Computed values

Ca2SbBr (P-6m2), (11-20) surface, 7.9 Å film
functional: PET-OMat-S (machine-learned potential)
surface energy per unit area: 0.3 J m-2

alpha-PbO2-type germania (Pbcn)
functional: PBEsol+D3(BJ)
remark: doubtful: it includes the strain energy of another functional's geometry
formation energy: -1.8 eV atom⁻¹
measured: GeO2 (phase not stated): formation enthalpy -580 kJ/mol (298 K)

ordered Sn0.25Ge0.25Si0.5O2 (Cmm2), neutral V_Si defect (site 2 of 2), supercell of 24 atoms
functional: PBEsol
remark: doubtful: the moment doesn't fit the electron count, so bands are partly filled on this k-mesh
total spin moment ms of the cell: 3.876 μB
largest on-site spin moment: 0.473 μB

Ti2CN (R-3m)
functional: r2SCAN
density of electronic states g(E) within roughly 0.4 eV on either side of the Fermi level: 0.307 states/eV per atom

L12 Pd3Pt (Pm-3m)
functional: SevenNet-0 (machine-learned potential)
θD from the mean sound velocity: 247.2 K

WMoS3Se (P3m1), Ta substituting for W (site 1 of 2), 1 in 6
functional: MACE-MPA-0+D3(BJ) (machine-learned potential)
substitution energy E_sub: -0.7 eV

HfPtSSe3 (Pm), two-dimensional structure, layer count 2
functional: PBE+D3(BJ)
remark: doubtful
EA: 4.7 eV

In6Ga2Se5S3, sheet
functional: PBE
CBM effective mass: 0.20 m_e

Li2AgCd, (110)-oriented film, ≈9 Å thick, Ag → Hg substitution at the outermost Ag sites
functional: PBEsol
⟨dNN⟩: 2.780 Å
separation of the outermost nuclei along the surface normal: 7.439 Å
nearest-neighbour distance from a substitution site to the rest of the slab: 2.822 Å

AlGa5N6 (P31m), (10-10) surface, 14.4 Å film
functional: HSE06@PBE
EA: 3.6 eV

ordered AlP0.6As0.4 (I-4m2), neutral V_As defect, supercell of 50 atoms
functional: TPSS
calculated widest gap in the density of states around EF: 0.685 eV
calculated energy of the lowest unoccupied state relative to the highest occupied state: 0.321 eV

Ge3C(11-20) slab (P3m1), 3.6-Å-thick slab
functional: r2SCAN
density of electronic states g(E) within roughly 0.2 eV on either side of the Fermi level: 0.141 states/eV per atom

cubic cesium hexafluoroaluminate
functional: SevenNet-l3i5 (machine-learned potential)
volume: 21 Å^3/atom
measured: volume 20.26 Å³/atom (diffraction)

zirconium disilicide, (001)-oriented film, ≈9 Å thick, Zr → Ta substitution at the outermost Zr sites
functional: HSE06
calculated energy gap: 0.0 eV

indium(I) chloride, (001)-oriented film, thickness t ≈ 9 Å
functional: PBEsol
EA: 3.4 eV

ScAu2(100) slab (I4/mmm), 8.8-Å-thick slab
functional: PBEsol
surface energy per unit area: 1.8 J m-2

Rb3CuO2 (P2_1/c), neutral H_i defect, supercell of 24 atoms
functional: HSE06
remark: doubtful: the run may have ended in a false, metastable or unconverged electronic or spin state
calculated widest gap in the density of states around EF: 2.244 eV
calculated energy of the lowest unoccupied state relative to the highest occupied state: 0.000 eV
total spin moment ms of the cell: 0.000 μB
largest on-site spin moment: 0.000 μB

ordered NiGe0.5Si0.5(100) slab (Pmn2_1), 8.5-Å-thick slab
functional: PBEsol
density of electronic states g(E) within roughly 0.2 eV on either side of the Fermi level: 0.467 states/eV per atom

Pb5Sn3Se8 (P2/m), neutral V_Se defect (site 3 of 5), supercell of 32 atoms
functional: PBEsol
remark: doubtful
total spin moment ms of the cell: 0.087 μB

Na3SbO4 (P-43n), Sn substituting for Sb, 1 in 4
functional: r²SCAN+rVV10
remark: doubtful: it includes the strain energy of another functional's geometry
substitution energy E_sub: 2.5 eV

ordered In0.6Al0.4As(100) slab (Imm2), 6.3-Å-thick slab
functional: PBEsol
calculated energy gap: 0.4 eV

sodium hexafluorobismuthate (Fm-3m), neutral Bi_i defect, 32-site supercell, all Δμ = 0 relative to the elemental phases
functional: MACE-MPA-0 (machine-learned potential)
defect formation energy: -4.8 eV

Ru2CoCuAl8 (P4/mmm), Pd_Ru defect (next to 8 Al and 2 Co), 1 out of 8
functional: PBEsol
density of electronic states g(E) within roughly 0.4 eV on either side of the Fermi level: 0.400 states/eV per atom

CoNiSi (Pnma)
functional: PBE
remark: doubtful: it includes the strain energy of another functional's geometry
formation energy: -0.4 eV atom⁻¹